Calculated properties

DFT-HSE06 predicts that Mg3ZnPt6Si2 (No. 160) has a calculated band-gap energy of 0.00 eV. rev-vdW-DF2 gives Zr2SO3I4 (No. 1) (remark: doubtful: it relaxed to a cell whose proportions differ from the given one's by over 8%) a calculated band-gap energy of 1.91 eV. DFT-HSE06 gives the MgZn2O3 (10-10) surface (No. 164) (10.4 Å thick layer) a calculated band-gap energy of 1.35 eV. Experiment gives MgZn2O3 (alloy, P63mc) a band gap of 3.99 eV (film, optical transmission). DFT-HSE06 predicts that the Zr2CoSi (010) surface (No. 26) (10.6 Å thick layer) has a calculated band-gap energy of 0.00 eV. DFT-PBEsol gives zircon-type TmCrO4 a calculated band-gap energy of 0.00 eV. HSE12 gives the RuO3 (11-20) surface (No. 182) (11.8 Å thick layer) a calculated band-gap energy of 0.00 eV. optPBE-vdW gives the FePd2Cu (110) surface (No. 123) (3.8 Å thick layer) a calculated band-gap energy of 0.00 eV. DD-r²SCANH gives TaNbO5 (No. 8) a calculated band-gap energy of 5.48 eV. r²SCAN+D3(BJ) gives the Sn4SbAs2 (101) surface (No. 121) (5.2 Å thick layer) a calculated band-gap energy of 0.00 eV. HSE06+D3 predicts that CoC4N2H8O4 (C2/m) (remark: doubtful: two programs disagree under rVV10) has a calculated band-gap energy of 3.72 eV. HSE12s predicts that the (10-11) surface of RhPt2Al4 (R-3m) (10.8 Å film) has a calculated band-gap energy of 0.00 eV. DFT-r2SCAN gives Bi3Se3O (No. 176) a calculated band-gap energy of 0.00 eV. vdW-DF2 gives the CsTiO6I (11-20) surface (No. 149) (7.8 Å thick layer) a calculated band-gap energy of 2.05 eV. DFT-r2SCAN predicts that Al2PSb (Fdd2) has a calculated band-gap energy of 1.49 eV. DFT-r2SCAN gives Cu4Hg2SiGeS4Se4 (No. 1) a calculated band-gap energy of 0.24 eV. DFT-HSE06 gives LaTaN2O (No. 57) a calculated band-gap energy of 2.30 eV. Measurements on LaTaN2O (perovskite) find an optical gap of 2.0 eV (powder, 298 K, diffuse reflectance onset).